DFT results

With PET-OMat-S (machine-learned potential), we obtain for B2 LuIr in Pm-3m, #221 ((001) biaxial strain, ε = +0.5%) a cell volume per atom of 19 Å³/atom. In the lab, unstrained LuIr (Pm-3m) shows a volume of 18.46 Å³/atom (diffraction).